DFT results

- Y4GaInN6 in C2/m: DFT-PBEsol atomic volume 13.3 Å3/atom
- monoclinic Ag₉Cu₃Sn₄ in Pm, biaxial ε_∥ = -1.5%, (010) plane: SevenNet-0 (machine-learned potential) atomic volume 18.1 Å3/atom
- trigonal Cd₃Ga₃Si₂SbO₁₄ in P321: GW (G0W0 from r2SCAN) computed band-gap energy 4.19 eV
- tetragonal Na₄TeO₅ in I4, biaxial ε_∥ = +1%, (110) plane: DFT-r2SCAN atomic volume 12.9 Å3/atom [measured: unstrained Na4TeO5 (P-1): volume 11.88 Å³/atom (diffraction)]
- hexagonal Rb₂AgCuTe₂ in P-6m2: DFT-PBEsol Debye temperature derived from elastic moduli 188.1 K
- monoclinic TaRuCu₃Pt in Cc: DFT-PBEsol atomic volume 13.3 Å3/atom
- Y4Al5Zn in Amm2, +1% uniaxial strain along [100], other dimensions held: DFT-PBEsol near-Fermi-level density of states (DOS, window half-width ≈ 0.2 eV) 0.796 states/eV per atom, strain energy per atom 1.031 meV atom⁻¹, applied uniaxial stress (σ > 0 for tension) 1.519 GPa
- monoclinic H₈Mn₃P₂O₁₂ in P2₁/c: DFT-PBEsol (remark: not the ground state) magnetic moment per atom 0.60 μ_B/atom
- Fe5GaAl2 in P42/mmc: PBEsol+DMFT computed band-gap energy 0.00 eV
- monoclinic C₁₂H₁₂S₄ in P2₁/c, pressurized to 1 GPa: rVV10 (remark: doubtful: the cell isn't fully relaxed) lowest Γ-point phonon frequency excluding acoustic modes (imaginary reported as negative) 20.92 1/cm
- Pt2Au3 in I4/mmm: DFT-r2SCAN elastic stiffness c33 222.6 GPa, elastic stiffness c44 42.45 GPa, Poisson's ratio (Hill) 0.418, longitudinal sound speed in the polycrystalline material 3.496 km s⁻¹, transverse elastic wave velocity in the polycrystal 1.315 km s⁻¹, Debye temperature derived from elastic moduli 174.3 K
- tetragonal CaBi₄O₆Br₂ in I4/mmm: DFT-r2SCAN near-Fermi-level density of states (DOS, window half-width ≈ 0.4 eV) 0.118 states/eV per atom
- BaZn2As2 in P-3m1: DFT-r2SCAN median optical transition energy E_med 3.564 eV
- tetragonal Y₆In₃O₂ in I4/mmm, biaxial ε_∥ = +0.8%, (001) plane: DFT-r2SCAN cell parameter a 4.724 Å, cell parameter along the c axis 24.48 Å, theoretical density 5.531 g/cm3, mean nearest-neighbour distance 2.578 Å, shortest center-to-vertex distance in the In coordination polyhedron 3.140 Å, longest In–neighbour distance in the first coordination sphere 3.806 Å
- triclinic C₇H₇BrN₂O in P-1: r2SCAN+D3(BJ) atomic volume 10.4 Å3/atom [measured: volume 10.96 Å³/atom (295 K, diffraction)]
- orthorhombic Ru₂CoNi₄ in Imm2: MACE-MPA-0 (machine-learned potential) G_Hill 106.6 GPa, Hill-averaged Young's modulus 276.7 GPa, Poisson's ratio (Hill) 0.297, longitudinal sound speed in the polycrystalline material 6.111 km s⁻¹, transverse elastic wave velocity in the polycrystal 3.281 km s⁻¹, Debye temperature derived from elastic moduli 478.1 K
- hexagonal ScPd₆Ge₂ in P-62m: DFT-r2SCAN theoretical density 9.907 g/cm3, mean nearest-neighbour distance 2.578 Å, cell parameter a 7.246 Å, cell parameter along the c axis 3.055 Å, ⟨d_NN⟩ (Ge site, 11-fold coordination) 2.752 Å
- trigonal NbCrMo₂C₂N₂ in P-3m1, uniaxially strained by +3% along [11-20], zero transverse strain: DFT-PBEsol near-Fermi-level density of states (DOS, window half-width ≈ 0.4 eV) 0.424 states/eV per atom, strain energy per atom 15.04 meV atom⁻¹, applied uniaxial stress (σ > 0 for tension) 16.22 GPa
- Sn4Hg2S3Te3 in Pm, at 2 GPa: PET-OMAD-S (machine-learned potential) atomic volume 27.4 Å3/atom
- monoclinic Rb₂BaCd₂Se₄ in C2/m: WC computed minimum direct energy gap 1.242 eV
- C2Br3N in P21/c, at 1.5 GPa: B3LYP computed minimum direct energy gap 4.778 eV
- BaLaMn2S5 in P4/mmm, +1.5% biaxial strain in the (001) plane: DFT (LDA) ⟨σ_∥⟩ (tension positive) 2.594 GPa
- monoclinic Bi₄S₂TeSeCl₄ in Cm: M06-SX computed minimum direct energy gap 2.132 eV
- tetragonal Cu₃GaTe₄ in I-42m, lattice parameters set to Ag₃GaTe₄ values: PET-OMat-S (machine-learned potential) elastic stiffness c44 17.17 GPa, Poisson's ratio (Hill) 0.245, longitudinal sound speed in the polycrystalline material 2.749 km s⁻¹, transverse elastic wave velocity in the polycrystal 1.597 km s⁻¹, Debye temperature derived from elastic moduli 166.8 K